When claudetite (arsenic trioxide) [P21/c, No. 14] is calculated with vdW-DF2, the formation energy per atom is -1.3 eV atom⁻¹. Measurements on As2O3 (P21/c) find a formation enthalpy of -654.8 kJ/mol (claudetite (monoclinic)).
When cubic Y2O3 [Ia-3] is calculated with revPBE+D3, the shear modulus of a randomly oriented polycrystal is 61.3 GPa, the orientation-averaged Young's modulus is 161 GPa, the orientation-averaged Poisson's ratio is 0.310, the elastic stiffness coefficient c11 is 209 GPa, the elastic stiffness coefficient c12 is 107 GPa and the elastic stiffness coefficient c13 is 107 GPa. Measurements on Y2O3 (Ia-3) find a shear modulus of 66.3 GPa (single crystal, 295 K, Brillouin spectroscopy), a Young's modulus of 176 GPa (ceramic), a Poisson's ratio of 0.3 (polycrystal, 99.99% dense, ultrasonic pulse-echo), a C11 of 224 GPa (cubic) and a C12 of 112 GPa (cubic).
When zinc phosphorus trisulfide [C2/m, No. 12] is calculated with OFR2, the lattice parameter a is 5.932 angstrom, the unit-cell edge length b is 10.279 angstrom, the c-axis length is 6.849 angstrom and the β is 106.57 degrees. As measured, it has a = 5.97 Å (on the paper's own axes).
We ran hybrid DFT (HSE06) on NiO [Fm-3m] (on the r2SCAN+U structure) and found that its theoretical VBM–CBM gap is 4.5 eV. Measurements on it find a band gap of 3.55 eV (dip-coated, fired at 400 C).
We ran optB86b-vdW on Cs2CO3 [P21/c] and found that its lattice parameter a is 6.075 angstrom, its unit-cell edge length b is 10.115 angstrom, its c-axis length is 8.105 angstrom and its β is 97.84 degrees.
When langasite-type STGS is calculated with DFT (PBE), the lattice parameter a is 8.407 angstrom and the c-axis length is 5.125 angstrom. Measurements on it find a = 8.293, c = 5.078 Å (diffraction).
When CsNbB2O6 [Pmn21] is calculated with DFT (PBEsol), the formation energy per atom is -2.6 eV atom⁻¹.
When orpiment (arsenic trisulfide) [P21/c, No. 14] is calculated with hybrid DFT (HSE06), the theoretical smallest direct band-gap energy Eg,dir is 3.23 eV. In experiments on As2S3 (phase not stated), the smallest direct gap is 2.9 eV (single crystal, 10 K, strong direct-transition edge, optical absorption).
We ran HSE06+D3 on ErPdSb [F-43m] and found that its formation energy per atom is -1.4 eV atom⁻¹.
We ran B3LYP on NaCl-type lithium iodide and found that its theoretical VBM–CBM gap is 5.6 eV. In experiments on it, the band gap is 6.1 eV (rock salt, mostly low-temperature values).
When K2Au2SnS4 [P-1] (on the r2SCAN+rVV10 structure) is calculated with TASK, the theoretical smallest direct band-gap energy Eg,dir is 2.94 eV.
We ran vdW-DF-cx on phosphorus pentaselenide [P21/c, No. 14] and found that its lattice parameter a is 6.877 angstrom, its unit-cell edge length b is 19.879 angstrom, its c-axis length is 5.531 angstrom and its β is 113.15 degrees.
When NaMnF3 [Pnma] is calculated with r2SCAN+rVV10, the lattice parameter a is 5.730 angstrom, the unit-cell edge length b is 7.905 angstrom and the c-axis length is 5.459 angstrom. Measurements on it find a = 5.747, b = 8.004, c = 5.548 Å (diffraction, on the paper's own axes).
When full-Heusler Ru2VGe is calculated with DFT (PBE), the net magnetization is 0.2 μB/atom.
We ran r2SCAN+D3 on rubidium iron molybdate [P-3m1, No. 164] (remark: D3 may have made this false) and found that its cell volume per atom is 18 Å^3/atom.
We ran BEEF-vdW on LaAu2Ge2 [I4/mmm, No. 139] and found that its longitudinal wave velocity vl is 3.42 km s⁻¹, its shear sound velocity is 1.73 km s⁻¹ and its Debye temperature TD is 205 K.